Calculated properties

Within DFT (PBE), Zn3Se2Te in #164 is found to have a density of electronic states g(E) within roughly 0.2 eV on either side of the Fermi level of 0.261 states/eV per atom.
Within DFT (PBE), YRh2 in #227 is found to have an atomic volume of 18 Å³ per atom. In the lab, it shows a volume of 17.56 Å³/atom (diffraction).
InAlSb2 in #115 (under 2 GPa pressure) was studied in r2SCAN meta-GGA, where its relative volume change equals -3.633 %.
LiNbO3-type LiTaO3 (+1.2% (0001) biaxial strain) was studied in DFT (PBE) (remark: without LO-TO splitting), where its highest Γ-point phonon frequency equals 881 cm⁻¹.